PbSe in Cmcm, 2D sheet, 3 layers by PBE0@PBE -> theoretical smallest direct gap 2.072 eV; vs measured: bulk PbSe (rocksalt, Fm-3m): smallest direct gap 0.29 eV (300 K)
tetragonal ZrO₂ (100) surface, 7.2 Å film by HSE06 -> theoretical smallest direct gap 5.146 eV; vs measured: ZrO2 (tetragonal, P42/nmc): smallest direct gap 5.87 eV (film, nanostructure, 5 nm layers in Al2O3 nanolaminate, Al2O3 absorption subtracted, optical transmission and reflection)
strontiofluorite (SrF₂) by HSEsol -> theoretical smallest direct gap 9.066 eV
NaBiS₂ (010) surface in Fdd2, 11.6 Å film by PBE -> theoretical smallest direct gap 0.927 eV; vs measured: NaBiS2 (alloy, Fm-3m): band gap 1.4 eV (nanostructure, optical absorption)
Ga₃AlP₂As₂ in Cm by HSE06@PBE -> theoretical smallest direct gap 1.907 eV
WSSe in Cm, 2D sheet, 1 layer by PBE+D3(BJ) -> theoretical smallest direct gap 1.690 eV; vs measured: WSSe (alloy, P63/mmc): optical gap 1.77 eV (1 layer, micro-photoluminescence peak)
Al₂B₃P₅ (010) surface in Cm, 5.1 Å film by HSE06@PBE -> theoretical smallest direct gap 0.848 eV
SrS, film, in (110) orientation,, about 8 Å thick, with Ba for the outermost Sr by PBEsol -> theoretical smallest direct gap 2.109 eV
1T-HfS₂ in P-3m1, 2D sheet, 3 layers by HSE06 -> theoretical smallest direct gap 2.810 eV
BiInSe₃ in C2/m by PBE+D3(BJ) -> theoretical smallest direct gap 0.458 eV
Ga2AlAs3 in Cmc21, (010) surface, 10.4 Å film by PBEsol -> theoretical smallest direct gap 1.165 eV
KTlCl₂ (10-10) surface in P-3m1, 11.2 Å film by PBE+D4 -> theoretical smallest direct gap 3.675 eV
Ga₂NP (11-20) surface in P3m1, 7.1 Å film by PBEsol+D3 -> theoretical smallest direct gap 1.032 eV
GaAlB2N4 in Cm, (010) surface, 7.1 Å film by PBE0@PBE -> theoretical smallest direct gap 4.116 eV
KNaTe in Pnma, (001) surface, 4.7 Å film by PBEsol -> theoretical smallest direct gap 1.927 eV
zincblende AlAs (110) surface in F-43m, 10.1 Å film by BLYP -> theoretical smallest direct gap 1.462 eV; vs measured: bulk AlAs (zincblende, F-43m): smallest direct gap 3.0 eV
ordered Sc₀.₅In₀.₅N in P3m1 by HSEsol -> theoretical smallest direct gap 2.460 eV
Al₂CS in R3m by HSE06 -> theoretical smallest direct gap 2.714 eV
BiTaO₄ (110) surface in I4₁/amd, 10.5 Å film by HSE06@PBE -> theoretical smallest direct gap 4.577 eV; vs measured: bulk BiTaO4 (P-1): band gap 2.77 eV (powder, UV-visible diffuse reflectance)
6H-CdI₂ in P3m1, 2D sheet, 3 layers by PBEsol+D3 -> theoretical smallest direct gap 2.420 eV; vs measured: CdI2 (P63mc): smallest direct gap 3.8 eV (at an unstated temperature, by optical reflectivity, on a single crystal)
In2Ga3P5 in Cm, (010) surface, 6.0 Å film by r2SCAN -> theoretical smallest direct gap 1.169 eV; vs measured: Ga0.6In0.4P (alloy, F-43m): optical gap 1.85 eV (continuous film 3-3.5 nm thick on GaP(111), ion-implanted and annealed, light absorption edge extrapolation)
trigonal Te by LDA (remark: doubtful: the gap is so narrow that the bands may be crossed or inverted) -> theoretical smallest direct gap 0.039 eV; vs measured: band gap 0.34 eV (300 K)
ScCu₂InO₄ (010) surface in C2/m, 6.5 Å film by HSEsol -> theoretical smallest direct gap 2.118 eV
Sb₂SeTe₂ in C2/m by HSE06 -> theoretical smallest direct gap 0.281 eV; vs measured: Sb2SeTe2 (R-3m): band gap 0.34 eV (296 K, optical transmission)
InGaSeTe in P3m1 by PBE+D3(BJ) (remark: doubtful: the gap is so narrow that the bands may be crossed or inverted) -> theoretical smallest direct gap 0.064 eV
HgZnSeTe in P3m1, (11-20) surface, 8.5 Å film by HSE06 -> theoretical smallest direct gap 1.917 eV
K₂NaAlAs₂ (010) surface in Ibam, 7.6 Å film by HSE06@PBE -> theoretical smallest direct gap 1.425 eV
wurtzite AlP in P63mc, (11-20) surface, 9.6 Å film by HSE06@PBE -> theoretical smallest direct gap 2.674 eV; vs measured: bulk AlP (F-43m): smallest direct gap 3.6 eV (298 K)
Sr2PbO4-type Cd₂SnO₄ (010) surface, 14.9 Å film by HSE06@PBE -> theoretical smallest direct gap 1.896 eV
alpha-GeSe, 2D sheet, 2 layers by PBE0@PBE -> theoretical smallest direct gap 1.929 eV; vs measured: GeSe (Pnma): smallest direct gap 1.52 eV (nanostructure, 4 layers, diffuse reflectance)
T2-MgAl₂C₂ (10-11) surface in P-3m1, 7.9 Å film by HSE06@PBE -> theoretical smallest direct gap 2.412 eV
Pb5SSe4 in Immm, (100) surface, 8.7 Å film by HSE06 -> theoretical smallest direct gap 1.764 eV